Zn3Zr2Hf (space group P4/mmm) was studied in GGA-PBEsol (remark: doubtful), where its e-ph resistivity at 300 K (I ∥ ab) equals 28.84 μΩ cm, its phonon contribution to the c-axis resistivity at 300 K equals 32.48 μΩ cm, its electron-phonon interaction constant lambda equals 0.091 and its electron mean free path at 300 K equals 18.14 nm.
Within r²SCAN, YTiWIr2 (space group I-4m2) is found to have an e-ph resistivity at 300 K (I ∥ ab) of 23.26 μΩ cm, a phonon contribution to the c-axis resistivity at 300 K of 35.89 μΩ cm, an electron-phonon interaction constant lambda of 0.385 and an electron mean free path at 300 K of 6.100 nm.
Within r²SCAN, NiRuSi2 (space group P4mm) is found to have an e-ph resistivity at 300 K (I ∥ ab) of 55.36 μΩ cm, a phonon contribution to the c-axis resistivity at 300 K of 39.16 μΩ cm, an electron-phonon interaction constant lambda of 0.535 and an electron mean free path at 300 K of 8.178 nm.
In5AuLa (space group P4/mmm) was studied in r²SCAN, where its e-ph resistivity at 300 K (I ∥ ab) equals 19.40 μΩ cm, its phonon contribution to the c-axis resistivity at 300 K equals 31.46 μΩ cm, its electron-phonon interaction constant lambda equals 0.503 and its electron mean free path at 300 K equals 7.642 nm.
Within r²SCAN, hexagonal niobium diboride is found to have an e-ph resistivity at 300 K (I ∥ ab) of 9.970 μΩ cm, a phonon contribution to the c-axis resistivity at 300 K of 9.836 μΩ cm, an electron-phonon interaction constant lambda of 0.801 and an electron mean free path at 300 K of 6.675 nm. Experimentally, it has a resistivity of 12 μΩ cm (295 K, handbook value), a resistivity of 12 μΩ cm (298 K, probably sintered sample) and an electron–phonon coupling constant of 0.36 (polycrystal, by McMillan's formula, McMillan formula from calorimetric Tc and Debye temperature).
Within r²SCAN, Sc3HfAl8 (space group P3m1) is found to have an e-ph resistivity at 300 K (I ∥ ab) of 20.83 μΩ cm, a phonon contribution to the c-axis resistivity at 300 K of 33.19 μΩ cm, an electron-phonon interaction constant lambda of 0.219 and an electron mean free path at 300 K of 9.082 nm.
SrAgIn2 (space group R3m) was studied in r²SCAN, where its e-ph resistivity at 300 K (I ∥ ab) equals 19.29 μΩ cm, its phonon contribution to the c-axis resistivity at 300 K equals 41.92 μΩ cm, its electron-phonon interaction constant lambda equals 0.492 and its electron mean free path at 300 K equals 9.100 nm.
AlY2CaO (space group P4/mmm) was studied in r²SCAN, where its e-ph resistivity at 300 K (I ∥ ab) equals 26.44 μΩ cm, its phonon contribution to the c-axis resistivity at 300 K equals 34.30 μΩ cm, its electron-phonon interaction constant lambda equals 0.224 and its electron mean free path at 300 K equals 8.763 nm.
Within r²SCAN, InRh3 (space group I4/mmm) is found to have an e-ph resistivity at 300 K (I ∥ ab) of 46.38 μΩ cm, a phonon contribution to the c-axis resistivity at 300 K of 51.98 μΩ cm, an electron-phonon interaction constant lambda of 0.401 and an electron mean free path at 300 K of 7.073 nm.
LiHf (space group P4/nmm) was studied in r²SCAN, where its e-ph resistivity at 300 K (I ∥ ab) equals 31.72 μΩ cm, its phonon contribution to the c-axis resistivity at 300 K equals 39.03 μΩ cm, its electron-phonon interaction constant lambda equals 0.349 and its electron mean free path at 300 K equals 6.150 nm.
Within r²SCAN, Zr3AgAl3Si2 (space group P-62m) (remark: doubtful) is found to have an e-ph resistivity at 300 K (I ∥ ab) of 258.2 μΩ cm, a phonon contribution to the c-axis resistivity at 300 K of 221.6 μΩ cm, an electron-phonon interaction constant lambda of 1.161 and an electron mean free path at 300 K of 2.067 nm.
Within r²SCAN, C40 niobium disilicide (space group P6_422) is found to have an e-ph resistivity at 300 K (I ∥ ab) of 40.65 μΩ cm, a phonon contribution to the c-axis resistivity at 300 K of 21.74 μΩ cm, an electron-phonon interaction constant lambda of 0.369 and an electron mean free path at 300 K of 7.769 nm. Experimentally, it has a resistivity of 39.2 μΩ cm (CrSi2 type, single crystal, in the basal plane, 298 K) and a resistivity of 22 μΩ cm (CrSi2 type, single crystal, along c, 298 K).
Within GGA-PBEsol, BaMg2AgGe (space group I4mm) is found to have an e-ph resistivity at 300 K (I ∥ ab) of 21.71 μΩ cm, a phonon contribution to the c-axis resistivity at 300 K of 17.11 μΩ cm, an electron-phonon interaction constant lambda of 0.272 and an electron mean free path at 300 K of 9.706 nm.
Within r²SCAN, ZrV3B8 (space group P6/mmm) is found to have an e-ph resistivity at 300 K (I ∥ ab) of 8.831 μΩ cm, a phonon contribution to the c-axis resistivity at 300 K of 19.50 μΩ cm, an electron-phonon interaction constant lambda of 0.298 and an electron mean free path at 300 K of 10.62 nm.
Within r²SCAN, Al6AgSr (space group P4/mmm) is found to have an e-ph resistivity at 300 K (I ∥ ab) of 15.30 μΩ cm, a phonon contribution to the c-axis resistivity at 300 K of 27.26 μΩ cm, an electron-phonon interaction constant lambda of 0.366 and an electron mean free path at 300 K of 11.35 nm.
Within r²SCAN, Au3Al (space group P-6m2) is found to have an e-ph resistivity at 300 K (I ∥ ab) of 12.57 μΩ cm, a phonon contribution to the c-axis resistivity at 300 K of 10.50 μΩ cm, an electron-phonon interaction constant lambda of 0.343 and an electron mean free path at 300 K of 14.48 nm.
MgRh5 (space group P-62m) (on the lattice of MgCu5) was studied in r²SCAN, where its e-ph resistivity at 300 K (I ∥ ab) equals 21.12 μΩ cm, its phonon contribution to the c-axis resistivity at 300 K equals 13.73 μΩ cm, its electron-phonon interaction constant lambda equals 0.194 and its electron mean free path at 300 K equals 8.502 nm.
Within r²SCAN, BaCaMg2In2 (space group P-3m1) is found to have an e-ph resistivity at 300 K (I ∥ ab) of 36.10 μΩ cm, a phonon contribution to the c-axis resistivity at 300 K of 52.13 μΩ cm, an electron-phonon interaction constant lambda of 0.325 and an electron mean free path at 300 K of 7.308 nm.
Within GGA-PBEsol, AuScGe (space group P6_3mc) (remark: doubtful) is found to have an e-ph resistivity at 300 K (I ∥ ab) of 39.84 μΩ cm, a phonon contribution to the c-axis resistivity at 300 K of 112.0 μΩ cm, an electron-phonon interaction constant lambda of 0.276 and an electron mean free path at 300 K of 52.87 nm. In experiments on it, the resistivity is 60 μΩ cm (polycrystal, 300 K).
Nb6CN5 (space group P-31m) was studied in r²SCAN, where its e-ph resistivity at 300 K (I ∥ ab) equals 29.29 μΩ cm, its phonon contribution to the c-axis resistivity at 300 K equals 19.12 μΩ cm, its electron-phonon interaction constant lambda equals 0.358 and its electron mean free path at 300 K equals 7.545 nm.
Al5NiSc3 (space group P-62m) (constrained to the La3NiAl5 lattice) was studied in GGA-PBEsol, where its e-ph resistivity at 300 K (I ∥ ab) equals 41.41 μΩ cm, its phonon contribution to the c-axis resistivity at 300 K equals 66.31 μΩ cm, its electron-phonon interaction constant lambda equals 0.282 and its electron mean free path at 300 K equals 6.119 nm.
Ta2Nb2C3 (space group R3m) was studied in r²SCAN (remark: doubtful), where its e-ph resistivity at 300 K (I ∥ ab) equals 71.09 μΩ cm, its phonon contribution to the c-axis resistivity at 300 K equals 92.62 μΩ cm, its electron-phonon interaction constant lambda equals 0.416 and its electron mean free path at 300 K equals 5.782 nm.
YAlGe (space group P-6m2) was studied in GGA-PBEsol, where its e-ph resistivity at 300 K (I ∥ ab) equals 30.19 μΩ cm, its phonon contribution to the c-axis resistivity at 300 K equals 35.76 μΩ cm, its electron-phonon interaction constant lambda equals 0.162 and its electron mean free path at 300 K equals 16.75 nm.
SnGaAu2Sr (space group I-4m2) was studied in r²SCAN, where its e-ph resistivity at 300 K (I ∥ ab) equals 19.53 μΩ cm, its phonon contribution to the c-axis resistivity at 300 K equals 37.46 μΩ cm, its electron-phonon interaction constant lambda equals 0.688 and its electron mean free path at 300 K equals 5.886 nm.